Compound & Space group & Case & Theory & V/N [Å3/atom] & experimental value \\
\hline
T2-MgAl2C2 & P-3m1 & +1% uniaxial strain along [11-20] & PBEsol & 11.4 & unstrained MgAl2C2 (P-3m1): volume = 11.49 Å³/atom (298 K, diffraction) \\
B2PSb & P-4m2 & at 6 GPa & PBEsol & 13.9 & - \\